Computed values

NbMoCN [R3m], W at the Mo position (W_{Mo}), 1 out of 7 / PET-OMat-S (machine-learned potential) / substitutional energy: 0.3 eV
Al4P3As(11-20) surface [R3m], 5.9 Å slab / PBE / VBM depth below vacuum: 5.5 eV
half-Heusler ScNiSb(110) surface, 10.7 Å slab / PBEsol / work function φ: 3.9 eV
LaAlGe(110) surface [I4_1md], 7.6 Å slab / SevenNet-0 (machine-learned potential) / surface energy per unit area: 0.8 J/m^2
monoclinic HfO2 [P21/c], (010) surface, 10.4 Å film / MACE-MPA-0 (machine-learned potential) (remark: doubtful: the cell's symmetry or starting geometry may have kept it from a lower structure) / surface energy per unit area: 2.4 J/m^2
CuAu-ordered Ga2AsP [P-4m2] / revPBE (remark: doubtful: it includes the strain energy of another functional's geometry) / mixing enthalpy with respect to F-43m GaP and F-43m GaAs: 9.385 meV per atom
Sb4Se5S, sheet / PBE+D3 (remark: doubtful: it includes the strain energy of another functional's geometry) / enthalpy of mixing from the two-dimensional end members Sb2Se3 and Sb2S3 of the same structure type: -5.152 meV per atom
BN [Cmc21], neutral B-on-N antisite, under -3% of biaxial strain in the (10-10) plane, 32-atom cell, N-rich / SCAN (remark: doubtful: it includes the strain energy of another functional's geometry) / formation enthalpy: 11.2 eV
LaScO3 [P63/mmc], (10-10) surface, 12.9 Å film / PBEsol / mean nearest-neighbour distance: 2.104 angstrom / film thickness t from the outermost nuclear positions: 11.82 angstrom / shortest interatomic distance d_min: 1.963 angstrom
beta-CsCl(110) surface, 9.7 Å slab / HSE06 / calculated smallest direct gap: 5.433 eV; vs observed: bulk CsCl (Pm-3m): band gap 8.3 eV
ZrTiSi2(010) surface [Pmc2_1], 15.4 Å slab / PW91 / density of states within about 0.2 eV of the Fermi energy: 0.626 states/eV per atom
Ta2AsP [Imm2], -1% biaxial strain in the (001) plane, {001} in the parent tetragonal cell / r2SCAN / density of states within about 0.4 eV of the Fermi energy: 0.172 states/eV per atom
Zr2NbN3 [P-3m1], (10-10) surface, 8.3 Å film / PBE / work function φ: 3.2 eV
HfTa2Si6(001) surface [C222], 13.3 Å slab / LDA (remark: doubtful: it includes the strain energy of another functional's geometry) / surface energy per unit area: 2.7 J/m^2
Cd6SSe5 [R3], neutral vacancy on the Se sublattice (V_{Se}) (site 2 of 3), 24-site supercell, all Δμ = 0 relative to the elemental phases / PBEsol / formation enthalpy: 2.7 eV
Sc2V(11-20) surface [P-6m2], 7.0 Å slab / PBE / work function φ: 3.1 eV
CdZnO2(11-20) surface [P3m1], 5.1 Å slab / PBEsol / VBM depth below vacuum: 5.8 eV
CrTaO4(100) surface [Cmmm], 9.8 Å slab / PBE / maximum local spin moment: 3.071 μ_B
Ge2SbGaTe5 [P3m1] / r2SCAN+rVV10 (remark: doubtful: it includes the strain energy of another functional's geometry) / formation enthalpy: -0.1 eV atom⁻¹
CSi7 [R3m], Al substituting for C, 1 in 4 / PBEsol / unit-cell parameter a: 3.749 angstrom / c-axis length: 36.20 angstrom / average distance from the dopant site to its nearest neighbor: 2.444 angstrom / volume change per atom: 4.393 %
Nowotny–Juza LiZnP(110) surface, 14.2 Å slab / PBE / calculated energy band gap: 1.1 eV; vs observed: bulk LiZnP (F-43m): band gap 2.12 eV (95 K)
C54 TiSi2(010) surface [Fddd], 10.3 Å slab / PBE / work function φ: 4.6 eV; vs observed: TiSi2 (Fddd): work function 3.95 eV
3C-SiC [F-43m], (110) surface, 4.6 Å film, hydrogen-capped / HSE06@PBE / VBM depth below vacuum: 5.9 eV
Pd6SiGe2 [P-6] / PW91 / density of states within about 0.4 eV of the Fermi energy: 0.218 states/eV per atom
Mg5SSe3Te [Imm2], (100) surface, 4.3 Å film / PBE / electron affinity: 3.2 eV
YCl3 [C2/m], ultrathin sheet, 1-layer / r2SCAN+D3(BJ) / cleavage energy Ecl: 0.1 J/m^2
Zr2CoNiSi4 [Pm] / LDA (remark: doubtful: it includes the strain energy of another functional's geometry) / formation enthalpy: -0.6 eV atom⁻¹
CdSnMoO6(11-20) surface [P312], 8.0 Å slab / revTPSS / VBM depth below vacuum: 7.3 eV
xenotime YPO4(110) surface, 7.3 Å slab / PBE0 / electron affinity: 1.8 eV
TiSiC2 [P3m1], N at the C position (N_{C}) (site 3 of 6), 16.7% N doping / SCAN (remark: doubtful) / total spin magnetic moment of the cell: 0.202 μ_B / maximum local spin moment: 0.126 μ_B
cubic AlSb(110) surface, 8.8 Å slab / HSE06@PBE / calculated energy band gap: 1.4 eV; vs observed: bulk AlSb (sphalerite, F-43m): band gap 1.6 eV (298 K)
CdCl2 [Pnnm] / LDA / calculated smallest direct gap: 2.396 eV; vs observed: CdCl2 (R-3m): band gap 6.4 eV (single crystal, near-normal-incidence reflectance)